How well do first-principles methods describe elpasolite Rb2NaCoF6?

Lattice constant a: calculated: r2SCAN 8.377 Å | experiment: 8.42 Å (powder, X-ray diffraction)